Task: estimate the HISS result for a neutral Te vacancy (site 3 of 5) in Bi<sub>3</sub>SbSTe<sub>5</sub> (No. 8) (30-atom cell).
Answer: theoretical width of the largest electronic gap close to E<sub>F</sub> 0.459 eV and theoretical highest occupied to lowest unoccupied eigenvalue gap 0.348 eV

Task: estimate the r2SCAN0 result for Rh replacing Ca in fluorite calcium fluoride (1 in 8) (remark: doubtful).
Answer: theoretical width of the largest electronic gap close to E<sub>F</sub> 5.867 eV
As measured, undoped CaF2 (Fm-3m) has a band gap of 12.0 eV.

Task: estimate the mBEEF result for a sheet of SrGe2As2.
Answer: theoretical width of the largest electronic gap close to E<sub>F</sub> 0.950 eV and theoretical highest occupied to lowest unoccupied eigenvalue gap 0.950 eV

Task: estimate the MS-PBEl result for K<sub>2</sub>SCl<sub>6</sub> (No. 225).
Answer: theoretical width of the largest electronic gap close to E<sub>F</sub> 2.213 eV and theoretical highest occupied to lowest unoccupied eigenvalue gap 2.213 eV

Task: estimate the PBE0 result for a neutral Al vacancy (site 4 of 4) in scandium gallium aluminum nitride ScGaAl<sub>4</sub>N<sub>6</sub> (No. 156) (36-atom cell) (remark: doubtful: the moment doesn't fit the electron count, so bands are partly filled on this k-mesh).
Answer: theoretical width of the largest electronic gap close to E<sub>F</sub> 2.698 eV, theoretical highest occupied to lowest unoccupied eigenvalue gap 0.000 eV, net spin magnetisation per cell 1.5 Bohr magnetons and highest spin moment of any atom 0.549 Bohr magnetons

Q: What does TASK give for Cd replacing Ag in barium uranium silver sulfide Ba<sub>3</sub>UAgS<sub>6</sub> (No. 167) (1 in 4) (remark: doubtful)?
A: The theoretical width of the largest electronic gap close to E<sub>F</sub> is 0.998 eV.

Task: estimate the HSE06 hybrid DFT result for Sc substituting for Y in YLuO3 (R-3) (1 in 6).
Answer: theoretical width of the largest electronic gap close to E<sub>F</sub> 6.042 eV and theoretical highest occupied to lowest unoccupied eigenvalue gap 6.042 eV

Task: estimate the M06-SX result for a neutral As vacancy (next to 3 Al and 1 In) in indium aluminum arsenide InAl<sub>5</sub>As<sub>6</sub> (No. 5) (48-atom cell).
Answer: theoretical width of the largest electronic gap close to E<sub>F</sub> 0.994 eV, theoretical highest occupied to lowest unoccupied eigenvalue gap 0.446 eV, net spin magnetisation per cell 1 Bohr magnetons and highest spin moment of any atom 0.090 Bohr magnetons

Task: estimate the DFT (PBEsol) result for Ti replacing In in In<sub>2</sub>GeSiO<sub>7</sub> (No. 8) (1 in 6).
Answer: theoretical width of the largest electronic gap close to E<sub>F</sub> 2.617 eV and theoretical highest occupied to lowest unoccupied eigenvalue gap 0.000 eV

Task: estimate the PBEsol+D3(BJ) result for Hg replacing Al in strontium aluminum selenide SrAl<sub>2</sub>Se<sub>4</sub> (No. 66) (1 in 16).
Answer: theoretical width of the largest electronic gap close to E<sub>F</sub> 2.791 eV and theoretical highest occupied to lowest unoccupied eigenvalue gap 0.000 eV

Q: What does HSE06 hybrid DFT give for Na replacing Al in double perovskite strontium aluminum niobate (1 in 4)?
A: The theoretical width of the largest electronic gap close to E<sub>F</sub> is 2.753 eV, the theoretical highest occupied to lowest unoccupied eigenvalue gap is 1.719 eV, the net spin magnetisation per cell is 2 Bohr magnetons and the highest spin moment of any atom is 0.641 Bohr magnetons.

Task: estimate the HSE06 hybrid DFT result for Cl substituting for O in Ba2IrO4 (P4/mmm) (1 in 16) (remark: not the ground state).
Answer: theoretical width of the largest electronic gap close to E<sub>F</sub> 1.729 eV, theoretical highest occupied to lowest unoccupied eigenvalue gap 1.729 eV, net spin magnetisation per cell 11 Bohr magnetons and highest spin moment of any atom 1.415 Bohr magnetons
Experiment gives Ba2IrO4 (I4/mmm) a band gap of 0.11 eV (film, 295 K, optical absorption edge).